First-principles data

formula	space group	system	functional	remark	result	expt.
beta-Pd3Mg	-	-	PET-OMAD-S (machine-learned potential)	-	Voigt–Reuss–Hill shear modulus 43.56 GPa; Hill-averaged Young's modulus 119.0 GPa; C11 170.5 GPa; C12 136.0 GPa; C44 79.48 GPa; isotropic Poisson ratio (VRH) 0.366	-
diamond (C)	-	-	WC	-	Voigt–Reuss–Hill shear modulus 508.4 GPa; Hill-averaged Young's modulus 1098 GPa; C11 1021 GPa; C12 141.8 GPa; C44 560.0 GPa	shear modulus = 536 GPa (diamond, treated as isotropic solid), Young's modulus = 1000 GPa (diamond, type IIa), C11 = 1076 GPa (diamond, single crystal, 293 K, ultrasonic), C12 = 125 GPa (diamond, single crystal, 298 K, adiabatic), C44 = 576 GPa (diamond, single crystal, 298 K, adiabatic)
zinc-blende SiGe	-	-	PET-MAD-S 1.6 (machine-learned potential)	-	Voigt–Reuss–Hill shear modulus 47.43 GPa; Hill-averaged Young's modulus 118.3 GPa; total energy with respect to the P3m1 structure 1.31 meV/atom; isotropic Poisson ratio (VRH) 0.247; theoretical Vickers hardness (Hv, empirical model) 7.162 GPa; longitudinal wave velocity of the polycrystalline aggregate 6.013 km/s	-
PbTiO3	Pm-3m, cubic	constrained to the BaTiO3 lattice	GGA-PBE	-	Voigt–Reuss–Hill shear modulus 78.60 GPa; Hill-averaged Young's modulus 198.8 GPa; C11 225.7 GPa; C12 98.41 GPa; C44 90.50 GPa	unstrained PbTiO3 (P4mm): Young's modulus = 81 GPa (298 K); unstrained PbTiO3 (cubic paraelectric, Pm-3m): C11 = 234 GPa (783 K), C44 = 62 GPa (783 K)
anatase TiO2	-	-	DFT-LDA	-	Voigt–Reuss–Hill shear modulus 60.26 GPa; Hill-averaged Young's modulus 164.6 GPa; total energy with respect to the C2/m structure -7.45 meV/atom	TiO2 (rutile, P42/mnm): shear modulus = 113.1 GPa; TiO2 (tetragonal): Young's modulus = 283 GPa
In2AlAs3	I-4m2	-	DFT-LDA	-	Voigt–Reuss–Hill shear modulus 32.09 GPa; Hill-averaged Young's modulus 82.56 GPa; C11 114.6 GPa; C12 29.15 GPa; C13 50.38 GPa	-
AlN	P6_3/mmc, hexagonal	-	MEAM (force field)	-	Voigt–Reuss–Hill shear modulus 145.8 GPa; Hill-averaged Young's modulus 363.9 GPa; E − EWZ 222.7 meV/atom	AlN (P63mc): shear modulus = 130 GPa (polycrystal, ultrasonic); AlN (wurtzite, P63mc): Young's modulus = 300 GPa (ceramic)
HgTe	P3_221, trigonal	-	DFT-LDA	doubtful: it relaxed to a cell whose proportions differ from the given one's by over 8%	Voigt–Reuss–Hill shear modulus 17.18 GPa; Hill-averaged Young's modulus 20.91 GPa; C11 26.00 GPa; C12 -24.34 GPa; C13 1.33 GPa; C33 54.26 GPa	HgTe (F-43m): shear modulus = 14.6 GPa (290 K, Hill average from single-crystal stiffnesses), Young's modulus = 39.4 GPa (290 K, Hill average from single-crystal stiffnesses)
hexagonal diamond Si	P63/mmc	-	revPBE	-	Voigt–Reuss–Hill shear modulus 61.31 GPa; Hill-averaged Young's modulus 148.7 GPa; C11 175.6 GPa; C12 47.35 GPa; C13 32.06 GPa	Si (Fd-3m): shear modulus = 66.2 GPa; Si (phase not stated): Young's modulus = 164 GPa (polycrystal, indentation modulus, as-grown fluidized-bed granules, nanoindentation)
In2PSb	C222, orthorhombic	-	PET-OMat-S (machine-learned potential)	-	Voigt–Reuss–Hill shear modulus 22.27 GPa; Hill-averaged Young's modulus 58.83 GPa; isotropic Poisson ratio (VRH) 0.321; longitudinal wave velocity of the polycrystalline aggregate 3.625 km/s; vt (polycrystal) 1.863 km/s; θD^el 213.2 K	-
PbFCl-type LaOI	P4/nmm, tetragonal	-	GGA-PBEsol	doubtful: it relaxed to a cell whose proportions differ from the given one's by over 8%	Voigt–Reuss–Hill shear modulus 19.82 GPa; Hill-averaged Young's modulus 47.59 GPa; C11 106.2 GPa; C12 24.53 GPa; C13 12.45 GPa	-
HgZnSe2	P6_3mc, hexagonal	-	GGA-PBEsol	-	Voigt–Reuss–Hill shear modulus 18.88 GPa; Hill-averaged Young's modulus 50.91 GPa; C11 77.99 GPa; C12 44.72 GPa; C13 39.61 GPa; C33 102.2 GPa	-
TiSiO4	P2, monoclinic	-	GGA-PBEsol	-	Voigt–Reuss–Hill shear modulus 18.71 GPa; Hill-averaged Young's modulus 38.61 GPa	-
InGaAsP	Pmm2	-	PET-OMAD-S (machine-learned potential)	-	Voigt–Reuss–Hill shear modulus 32.05 GPa; Hill-averaged Young's modulus 82.43 GPa	-
Cu7Ni	Fm-3m, cubic	-	GFN1-xTB (tight binding)	-	Voigt–Reuss–Hill shear modulus 18.46 GPa; Hill-averaged Young's modulus 51.15 GPa; C11 90.01 GPa; C12 66.95 GPa; C44 25.30 GPa; isotropic Poisson ratio (VRH) 0.386	-
HfSn2O6	I4/mmm	-	GGA-PBEsol	-	Voigt–Reuss–Hill shear modulus 69.17 GPa; Hill-averaged Young's modulus 188.5 GPa; C11 331.4 GPa; C12 275.5 GPa; C13 77.48 GPa	-